Compound & Symmetry & Method & Volume [Å³/atom] & measured \\
\hline
BaCaHf2O6 & I-42m & MACE-MPA-0 (machine-learned potential) & 14.0 & - \\
ZrHf$_{2}$CN$_{2}$ & C2 & MACE-MPA-0 (machine-learned potential) & 12.0 & - \\
In$_{3}$P$_{2}$As & Cm & GFN1-xTB (tight binding) & 27.0 & - \\
PbGeSi$_{4}$C$_{4}$Sn$_{2}$ & Cm & GGA-PBEsol & 16.9 & - \\
SnSi$_{11}$ & C2 & r²SCAN & 21.1 & - \\
BiInAsSb & R3m & GGA-PBEsol & 26.9 & - \\
ordered Hf$_{0.75}$Zr$_{0.25}$TeS$_{0.25}$Se$_{0.75}$ & Cm & r2SCAN+D3(BJ) & 28.1 & - \\
Sc$_{2}$Se$_{2}$Te & R-3m & rVV10 & 26.9 & - \\
ordered GaAs$_{0.75}$P$_{0.25}$ & P-43m & LDA & 21.6 & - \\
SiC & Pmma & r²SCAN & 10.6 & SiC (R3m): volume 10.35 Å³/atom (diffraction) \\
SnSi$_{2}$O$_{6}$ & C2 & MACE-MPA-0 (machine-learned potential) & 14.9 & - \\
LaRu$_{2}$Si$_{2}$ & I4/mmm & GGA-PBEsol & 17.4 & - \\
Sc$_{3}$GaO$_{6}$ & R3 & GGA-PBE & 11.5 & - \\
KMgBi & P4/nmm & BLYP & 36.1 & - \\
NbP$_{2}$ (niobium diphosphide) & C2/m & r²SCAN & 16.0 & - \\
rutile hafnium(IV) oxide & - & CHGNet 0.3.0 (machine-learned potential) & 12.7 & HfO2 (P21/c): volume 11.53 Å³/atom (diffraction) \\
NaLaS2 & I41/amd & PET-OMAD-S (machine-learned potential) & 24.9 & - \\
MnFeGe2 & P21 & GGA-PBEsol & 12.6 & - \\
NbSiC$_{2}$ & P6$_{3}$mc & LDA & 11.9 & - \\
ordered BeSi$_{0.5}$Ge$_{0.5}$As$_{2}$ & I-4 & GGA-PBE & 19.8 & - \\
Li$_{2}$FCl & P3m1 & optB88-vdW & 15.4 & - \\
ReSTe & P6$_{3}$mc & PBE+rVV10L & 20.8 & ReSTe (F-43m): volume 21.19 Å³/atom (diffraction) \\
NaLiTaNbO6 & R3 & SevenNet-0 (machine-learned potential) & 12.5 & - \\
HfNiSi$_{2}$ & Pmn2$_{1}$ & MACE-MPA-0 (machine-learned potential) & 14.0 & - \\
CoNb$_{3}$S$_{6}$ & P6$_{3}$22 & GGA-PBEsol & 16.0 & - \\
ordered Li$_{2}$Se$_{0.5}$S$_{0.5}$ & P4/mmm & WC & 16.8 & - \\
Hf3MoN2 & C2 & r²SCAN & 14.7 & - \\
MnFePdNi & Pmm2 & GGA-PBEsol & 12.5 & - \\
diamond-cubic Ge & Fd-3m & GFN1-xTB (tight binding) & 24.4 & volume 22.63 Å³/atom (diffraction) \\
LiSc & P4/mmm & LDA & 20.2 & - \\
L12 TiAl3 & Pm-3m & GGA-PBE & 15.7 & - \\
Mg$_{2}$Cd$_{2}$ZnCuO$_{6}$ & Cm & GGA-PBEsol & 13.1 & - \\